DFT results

DFT-HSE06 predicts that a neutral gallium-site vacancy (site 2 of 7) in Ga₇AlAs₇Sb in R3m, No. 160 (48-atom cell, from the pure elements) (remark: doubtful: it includes the strain energy of another functional's geometry) has a ΔEf of 2.06 eV.

DFT-r2SCAN gives InGa₄N₄Sb in Cm, No. 8 a calculated bandgap of 0.00 eV.

rev-vdW-DF2 gives silicon incorporated on the aluminum sublattice in SrNiAl₂ in Cmcm, No. 63 (1 in 16) (remark: doubtful: it includes the strain energy of another functional's geometry) a substitutional energy of -0.18 eV.

DFT-HSE06 predicts that titanium incorporated on the zinc sublattice in spinel ZnGa₂O₄ (12.5% Ti) (remark: doubtful: the moment doesn't fit the electron count, so bands are partly filled on this k-mesh) has a calculated largest energy gap near the Fermi level of 4.345 eV, a calculated E_gap (HOMO-LUMO) of 0.000 eV, a total spin magnetic moment of the cell of 1.75 μB and a largest atomic spin magnetic moment of 1.487 μB.

HSE12 gives silicon incorporated on the nitrogen sublattice (next to 4 In) in In₄GaN₅ in I-4, No. 82 (1 in 15) a calculated largest energy gap near the Fermi level of 0.540 eV, a calculated E_gap (HOMO-LUMO) of 0.540 eV, a total spin magnetic moment of the cell of 1 μB and a largest atomic spin magnetic moment of 0.271 μB. In experiments on Ga0.2In0.8N (alloy, P63mc), the band gap is 0.98 eV (film, 10 K, photoluminescence).

DFT-HSE06 gives LuScCu₂O₂SeS in Imm2, No. 44 (remark: doubtful: it includes the strain energy of another functional's geometry) a mixing energy relative to LuScCu₂O₂Se₂ and LuScCu₂O₂S₂ in the P4mm structure of 4.829 meV per atom.

rMS-RPBEl predicts that titanium incorporated on the iron sublattice (12-fold site) in Fe₅Al₈ in I-43m, No. 217 (1 in 10) (remark: doubtful: it includes the strain energy of another functional's geometry) has a substitutional energy of 0.57 eV.

DFT-r2SCAN predicts that Mg₃PdGa₂Al₃ (10-10) in P-62m, No. 189 (5.9 Å film) has a work function of 3.98 eV.

MACE-MPA-0 (machine-learned potential) gives Nb₈Fe (0 0 1) in Fmmm, No. 69 (20.5 Å film) a surface energy per unit area of 2.18 J/m2.

r²SCAN-L gives a sheet of PdNb2S2Se4 in C2/m (1 layer) a N(E) within ~0.2 eV of EF of 0.165 states/eV per atom.

DFT-r2SCAN predicts that CsLiCd₃O₄ in Cm, No. 8 has a lowest zone-center optical phonon frequency (negative if imaginary) of 57.09 cm⁻¹.

rMS-RPBEl predicts that a neutral In-on-Sb antisite (site 1 of 2) in In4Sb3Se in I-42m (32-atom cell, from the pure elements) (remark: doubtful: it includes the strain energy of another functional's geometry) has a ΔEf of -0.35 eV.

r²SCAN+SOC predicts that a neutral copper-site vacancy in Pt₃CuAl₂ in P4/mmm, No. 123 (24-atom cell) has a N(E) within ~0.4 eV of EF of 0.295 states/eV per atom.

DFT (LDA) predicts that the (010) surface of Ga3NAsSb in Imm2 (7.8 Å film) (remark: doubtful: it includes the strain energy of another functional's geometry) has a surface energy per unit area of 0.46 J/m2.

HSE03 gives Pb₂HgO₂Cl₂ in C2/m, No. 12 a calculated bandgap of 3.16 eV.

DFT-r2SCAN predicts that cobalt incorporated on the platinum sublattice in Nb₂PtSi₂ in P4/mbm, No. 127 (1 in 6) has an a-axis lattice constant of 6.314 Å, a lattice constant c of 3.755 Å, a mean distance between the dopant and its 4 nearest neighbours of 2.394 Å and a ΔV_atom/V_atom of -0.983 %.

r²SCAN+SOC gives Lu substituting for Sc (14-fold site) in Sc4PtPd2Zn in R-3m (1 in 16) (remark: doubtful: it includes the strain energy of another functional's geometry) a substitutional energy of 0.00 eV.

DFT-HSE06 predicts that silver incorporated on the lead sublattice in a sheet of PbI₂ (1 in 12) (remark: doubtful: the run may have ended in a false, metastable or unconverged electronic or spin state) has an IP of 6.89 eV.

DFT-PBEsol predicts that Hf₂Pd₂Au in Cmcm, No. 63 has a θD from the mean sound velocity of 257.5 K.

rev-vdW-DF2 predicts that Ga₆Te₂Se₃S in Cm, No. 8 has a harmonic mean of the directional hole effective masses of 0.412 m₀.

DFT (LDA) predicts that Sc₈CdAg₃ in C2/m, No. 12 (remark: doubtful: it includes the strain energy of another functional's geometry) has a mixing energy relative to Sc₂Cd and Sc₂Ag in the I4/mmm structure of 10.80 meV per atom.

SevenNet-l3i5 (machine-learned potential) predicts that Co₂MgSi in Immm, No. 71 has an atomic volume of 11.6 Å^3/atom.

DFT (LDA) gives W substituting for Al in AlSb in F-43m (1 in 27) (remark: doubtful: it includes the strain energy of another functional's geometry) a substitutional energy of 4.39 eV.

v2-sregTM predicts that Ba₂AgAuAs₂ (11-20) in P-6m2, No. 187 (4.5 Å film) has an IP of 3.33 eV.

DFT-r2SCAN predicts that BaZnSe₂ in P4₂/m, No. 84 has an arithmetic mean of the Voigt and Reuss shear moduli of 12.88 GPa, a Young's modulus E in the Hill approximation of 33.18 GPa, an elastic constant C11 of 40.42 GPa, an elastic constant C12 of 12.23 GPa, an elastic constant C13 of 20.65 GPa and an elastic constant C33 of 51.75 GPa.

r²SCAN+rVV10 gives a 2D sheet of Hf₂TaSe₆ in R-3, No. 148 (1 layer) a cleavage energy Ecl of 0.34 J/m2.

optPBE-vdW gives Mg₄RhAu₂Ag (11-20) in R-3m, No. 166 (6.8 Å film) a work function of 4.25 eV.

DFT-r2SCAN predicts that ZrAg₄ (1 1 0) in I4/m, No. 87 (4.6 Å film) has a ⟨dNN⟩ of 2.890 Å, a film thickness measured between the outermost atomic centers of 3.618 Å and a minimum interatomic distance of 2.889 Å.

DFT-r2SCAN predicts that SrCuGe (11-20) in P-6m2, No. 187 (8.3 Å film) has a surface energy per unit area of 1.01 J/m2.

DFT-r2SCAN predicts that neutral selenium on the tellurium site in Ta₄CuTe₄Se₄ in F-43m, No. 216 (52-atom cell, from the pure elements) has a ΔEf of -0.43 eV.

DFT-HSE06 predicts that gallium incorporated on the mercury sublattice (next to 2 Se and 2 Te) in MgHg₃Se₂Te₂ in Pmm2, No. 25 (1 in 12) has a calculated largest energy gap near the Fermi level of 0.349 eV and a calculated E_gap (HOMO-LUMO) of 0.000 eV.

DFT-HSE06 gives Fe₅Co₄Ni (1 0 1) in P4/m, No. 83 (10.3 Å film) (remark: doubtful: it includes the strain energy of another functional's geometry) a surface energy per unit area of 2.61 J/m2.